First-principles data

Compound & Symmetry & Case & Functional & Result & measured \\
\hline
BaAg$_{4}$Al$_{6}$ & P$\bar{6}$m2, hexagonal & - & r²SCAN & resistivity at 300 K of a square wire 8 nm wide in r2SCAN, with any correction for spin-orbit coupling 24.9 μΩ cm; Drude lifetime of the electrons at 300 K in r2SCAN, with any correction for spin-orbit coupling 12.8 fs; phonon-limited resistivity at 77 K by Ziman's formula in r2SCAN, with any correction for spin-orbit coupling 3.15 μΩ cm; plasma energy in r2SCAN, with any correction for spin-orbit coupling 4.40 eV; rise of the phonon-limited resistivity with temperature at 300 K in r2SCAN, with any correction for spin-orbit coupling 0.364 % per K; ratio of the highest to the lowest resistivity by direction in r2SCAN, with any correction for spin-orbit coupling 2.19 & - \\
double perovskite Gd$_{2}$ZnTiO$_{6}$ & - & - & HSE06 & computed band gap 4.80 eV & band gap 3.8 eV (powder, diffuse reflectance) \\
CaCu5-type SrCu$_{5}$ & P6/mmm, hexagonal & - & r²SCAN & resistivity at 300 K of a square wire 8 nm wide in r2SCAN, with any correction for spin-orbit coupling 13.2 μΩ cm; Drude lifetime of the electrons at 300 K in r2SCAN, with any correction for spin-orbit coupling 13.8 fs; phonon-limited resistivity at 77 K by Ziman's formula in r2SCAN, with any correction for spin-orbit coupling 1.80 μΩ cm; plasma energy in r2SCAN, with any correction for spin-orbit coupling 5.88 eV; rise of the phonon-limited resistivity with temperature at 300 K in r2SCAN, with any correction for spin-orbit coupling 0.354 % per K; ratio of the highest to the lowest resistivity by direction 2.04 & - \\
BaLaO & P4/nmm, tetragonal & compare: mixture & PBEsol against the same mixture relaxed again & energy in PBEsol above the mixture of its competing phases 74 meV per atom & - \\
Tb2AlGe3 & Pnma & - & r²SCAN & shear modulus 44 GPa; Young's modulus 111 GPa & - \\
Cu$_{2}$MgIn$_{2}$S$_{5}$ & Cm, monoclinic & - & ensemble Monte Carlo (on r2SCAN's valleys corrected by HSE06) & mean velocity of electrons over their first 50 nm at 100 kV/cm 2.62 10⁷ cm/s; drift velocity of electrons at 100 kV/cm 1.18 10⁷ cm/s & - \\
Ni$_{3}$PtSi$_{4}$ & P2$_{1}$/m, monoclinic & - & r²SCAN & plasma energy in r2SCAN 4.60 eV; resistivity at 300 K of a square wire 8 nm wide in r2SCAN 22.7 μΩ cm; phonon-limited resistivity at 77 K by Ziman's formula 2.22 μΩ cm; Drude lifetime of the electrons at 300 K in r2SCAN 13.9 fs; rise of the phonon-limited resistivity with temperature at 300 K in r2SCAN 0.380 % per K; ratio of the highest to the lowest resistivity by direction in r2SCAN 1.70 & - \\
HgCd2Se2S & Cmc21 & - & HSE06 & computed least direct gap 1.20 eV & - \\
Ta2MnAl3 & R-3m & - & r²SCAN & computed band gap 0.00 eV & - \\
Sr2AlNbO6 & Fm-3m & - & r²SCAN & highest vibration at Γ, without the longitudinal shift 849 cm⁻¹; strongest Raman line between 700 and 1400 cm⁻¹ 849 cm⁻¹; scattering efficiency of the strongest Raman line between 700 and 1400 cm⁻¹ 294.3 10⁻⁹ per cm and steradian; share of the strongest Raman line between 700 and 1400 cm⁻¹ in the spectrum's area 51 %; scattering efficiency of all the Raman lines between 700 and 1400 cm⁻¹, longitudinal ones aside 294.3 10⁻⁹ per cm and steradian & - \\
CdCN2 & R-3m & - & PBEsol, Reuss's bound at 300 K & Reuss bulk modulus at 300 K by PBEsol 85.1 GPa & - \\
praseodymium oxysulphide & P$\bar{3}$m1, trigonal & - & r²SCAN & density 5.97 g/cm³; energy above competing phases -128 meV/atom & density 6.16 g/cm³ (hexagonal) \\